- Al3PAs2 [P3m1]: DFT-PBE directionally averaged hole effective mass (harmonic mean) 0.266 m_0, isotropic shear modulus μ (Hill approximation) 42.12 GPa, aggregate Young's modulus Y (VRH) 105.8 GPa, elastic stiffness c11 135.9 GPa, elastic stiffness c12 44.32 GPa
- CdSiN2 [R3m]: DFT (LDA) volume 11.7 Å³ per atom
- HfRuVN3 [I4mm, No. 107]: DFT-PBEsol net spin moment 0.08 Bohr magnetons per atom
- cubic calcium difluoride, +2% uniaxial strain along [001]: r2SCAN+D3(BJ) energy relative to the unstrained structure 2.222 meV/atom, longitudinal stress in uniaxial tension (+) or compression (−) 2.961 GPa
- PtS2 (platinum disulphide) [P-3m1, No. 164]: PBE+D3(BJ) bulk modulus K 61 GPa
- Ca2VN3 [C2/c, No. 15], at 2 GPa: DFT-PBEsol longest N–X distance (X = first-shell neighbor) 1.855 Å, change in cell volume -1.876 %
- Lu2Si2O7 (lutetium disilicate) [Fd-3m, No. 227], +1% uniaxial strain along [110]: HSE06@PBE calculated min. direct gap 7.329 eV [experiment: unstrained Lu2Si2O7 (C2/m): optical gap 7.15 eV (10 K, exciton peak in synchrotron VUV luminescence excitation)]
- Ag2CuTi [P4/mmm, No. 123], at 16 GPa: DFT-PBEsol volume 14.2 Å³ per atom
- BiSbSe3 [R3m], +1% biaxial strain in the (0001) plane: PBE+D3(BJ) volume 27.5 Å³ per atom
- NaFeNb2O6 [P4/mmm, No. 123], at 10 GPa: DFT-PBE near-Fermi-level density of states (DOS, window half-width ≈ 0.2 eV) 0.558 states/eV per atom, spin polarization around the Fermi energy -74.02 %, maximum site-projected spin moment 3.243 Bohr magnetons
- La2PtCdGe2 [P-6m2, No. 187]: PET-OMAD-S (machine-learned potential) isotropic shear modulus μ (Hill approximation) 36.37 GPa, aggregate Young's modulus Y (VRH) 93.77 GPa, elastic stiffness c11 160.5 GPa, elastic stiffness c12 71.29 GPa, elastic stiffness c13 51.23 GPa, elastic stiffness c33 70.54 GPa
- GaP (gallium monophosphide) [R-3m, No. 166], -0.8% biaxial strain in the (10-10) plane: DFT-PBE unit-cell parameter a 3.886 Å, cell parameter along the c axis 19.14 Å, calculated density 4.031 g/cm³, mean nearest-neighbour distance 2.300 Å, minimum first-shell distance around Ga 2.392 Å, longest Ga–X distance (X = first-shell neighbor) 2.468 Å [experiment: unstrained GaP (zinc blende, F-43m): density 4.138 g/cm³]
- CuZnO2 [P3m1, No. 156]: MACE-MPA-0 (machine-learned potential) (remark: without LO-TO splitting) highest phonon wavenumber at q = 0 (without LO–TO splitting) 472 1/cm
- TaMo2ReS8 [P-6m2, No. 187]: PET-OMat-S (machine-learned potential) (remark: doubtful: it includes the strain energy of another functional's geometry) formation enthalpy -0.75 eV per atom
- ErZn5 [P6/mmm, No. 191]: DFT-PBEsol calculated energy gap 0.00 eV
- InGaNSb [P3m1, No. 156], +2% biaxial strain in the (0001) plane: DFT-PBEsol (remark: doubtful) ⟨vF⟩ 4.048 10⁵ m/s, energy relative to the unstrained structure 6.715 meV/atom
- Ta4SeTe, two-dimensional structure, +1.5% uniaxial strain in its plane, at right angles to a shortest lattice vector: DFT-PBE energy relative to the unstrained structure 1.716 meV/atom, σ2D (uniaxial, tensile positive) 2.037 N/m
- NiCu3 [Cmmm, No. 65], at 4.5 GPa: DFT-r2SCAN unit-cell parameter a 2.647 Å, unit cell dimension b 4.063 Å, cell parameter along the c axis 8.142 Å, calculated density 9.454 g/cm³, mean nearest-neighbour distance 2.412 Å, minimum first-shell distance around Ni 2.408 Å
- Ge3Si11 [R3m], +1% uniaxial strain along [0001], other dimensions held: revTPSS calculated min. direct gap 1.064 eV
- YbSi [Cmcm, No. 63], +3% biaxial strain in the (100) plane: DFT-PBEsol calculated energy gap 0.00 eV
- TaVCSi [R3m, No. 160], at 15 GPa: DFT-PBE change in cell volume -6.631 %
- WVS4, two-dimensional structure, +2.4% biaxial strain in its plane: DFT-PBE near-Fermi-level density of states (DOS, window half-width ≈ 0.2 eV) 0.482 states/eV per atom, energy relative to the unstrained structure 15.17 meV/atom, mean in-plane stress (σxx + σyy)/2 (negative in compression) 3.301 N/m
- Li4AlGa3O8 [P1, No. 1]: DFT-r2SCAN unit-cell parameter a 4.979 Å, unit cell dimension b 5.368 Å, cell parameter along the c axis 6.332 Å, calculated density 3.845 g/cm³, mean nearest-neighbour distance 1.853 Å, minimum first-shell distance around Al 1.766 Å
- CuO (copper monoxide) [P4_2/mmc, No. 131], -2.25% biaxial strain in the (001) plane: PBE+D3(BJ) near-Fermi-level density of states (DOS, window half-width ≈ 0.2 eV) 0.558 states/eV per atom, ⟨vF⟩ 2.986 10⁵ m/s